Computed values

DFT-r2SCAN run on LiRa2OsO6 (Fm-3m) finished: crystallographic density Dx = 8.78 g/cc, crystal binding energy relative to isolated atoms = 5.15 eV atom⁻¹, total DOS at the Fermi energy = 0.31 per eV per atom
r2SCAN+rVV10 run on CoSn(BO3)2 (R-3) finished: calculated bandgap = 1.9 eV
DFT-r2SCAN run on LiSrAs (P-62m) finished: crystallographic density Dx = 3.90 g/cc, E_hull (compound itself excluded from the hull) = 30 meV per atom, crystal binding energy relative to isolated atoms = 3.26 eV atom⁻¹
DFT-r2SCAN run on FePd3C (R-3m) finished: cell volume per atom = 14 Å³ per atom
r2SCAN+rVV10 run on CaHg6F8 (R-3m) finished: E_f = -1.9 eV atom⁻¹
DFT-PBE run on TbB4 (P4/mbm), no spin finished: crystallographic density Dx = 6.57 g/cc, total DOS at the Fermi energy = 0.10 per eV per atom; vs observed: TbB4 (tetragonal, P4/mbm): density 6.58 g/cm³ (theoretical density from lattice)
DFT-PBE run on Cs2CuBSe3 (C2/c) finished: crystallographic density Dx = 3.47 g/cc, E_hull (compound itself excluded from the hull) = 52 meV per atom, crystal binding energy relative to isolated atoms = 3.39 eV atom⁻¹
DFT-r2SCAN run on LaPtSb (R3m) finished: net spin moment = 0.0 Bohr magnetons per atom
DFT-r2SCAN run on LuThPt (Cmcm) finished: net spin moment = 0.0 Bohr magnetons per atom
r2SCAN+rVV10 run on CrSbO4 (chromium antimonate) (I41md) finished: crystallographic density Dx = 6.14 g/cc, E_hull (compound itself excluded from the hull) = -112 meV per atom, crystal binding energy relative to isolated atoms = 5.01 eV atom⁻¹
GW (G0W0 from r2SCAN) run on SrHfO3 (strontium hafnate) (R-3c), start: r²SCAN finished: calculated bandgap = 6.4 eV; vs observed: SrHfO3 (cubic perovskite, Pm-3m): band gap 6.1 eV
DFT-PBE run on ThSnAs2 (P4/mmm) finished: calculated bandgap = 0.0 eV
r2SCAN+U+rVV10 run on cubic rubidium hexafluoromanganate(IV) finished: cell volume per atom = 16 Å³ per atom; vs observed: volume 16.64 Å³/atom (diffraction)
DFT-r2SCAN run on Li5CoN3 (C2/m) finished: cell volume per atom = 9 Å³ per atom
r2SCAN+U run on CaFe2GeO6 (C2) finished: cell volume per atom = 12 Å³ per atom
DFT-r2SCAN run on NbTc3 (Fm-3m) finished: cell volume per atom = 15 Å³ per atom
DFT-r2SCAN run on NaSr3IrO6 (R-3c) finished: E_f = -2.3 eV atom⁻¹
DFT-HSE06 run on K3SbSe3 (R3m) finished: calculated bandgap = 3.0 eV
DFT-r2SCAN run on AgF2 (Cmmm) finished: E_f = -1.3 eV atom⁻¹; vs observed: AgF2 (Pbca): formation enthalpy -86 kcal/mol (298 K)
r2SCAN+U run on Fr7Ni2Cl11 (C2/m) finished: cell volume per atom = 37 Å³ per atom
DFT-r2SCAN run on Y4Co2Cu3 (P2/m) finished: E_f = -0.1 eV atom⁻¹
r2SCANh run on CsCuTh(CN2)3 (P63) finished: net spin moment = 0.0 Bohr magnetons per atom
diffusion Monte Carlo on cohesion (with LDA's fixed nodes, against r2SCAN) run on Be28Al3C14N3 (Imm2) finished: change in cohesive energy on going from DFT to diffusion QMC = -0.28 eV atom⁻¹
r2SCAN+rVV10 run on BrCl (bromine monochloride) (P-1) finished: cell volume per atom = 29 Å³ per atom
r2SCAN+rVV10 run on TaVO4 (I41md) finished: net spin moment = 0.3 Bohr magnetons per atom
r2SCAN+rVV10 run on Na2LiLuBi2 (P-4m2) finished: net spin moment = 0.0 Bohr magnetons per atom
DFT-r2SCAN run on KZnH3 (Pm-3m) finished: calculated bandgap = 0.0 eV
r2SCAN+rVV10 run on FeGaS3 (Cmc21) finished: net spin moment = 0.0 Bohr magnetons per atom
r2SCAN+rVV10 run on Li2MnS3 (C2/m) finished: E_f = -1.2 eV atom⁻¹
DFT-PBE run on orthorhombic bismuth selenide finished: E_f = -0.4 eV atom⁻¹; vs observed: Bi2Se3 (R-3m): formation enthalpy -140.2 kJ/mol
DFT-PBE run on Cu2MgO3 (Pmmn) finished: E_f = -1.2 eV atom⁻¹
r2SCAN+U run on Mn2GeIrO6 (R3) finished: crystallographic density Dx = 7.25 g/cc, total DOS at the Fermi energy = 0.281 per eV per atom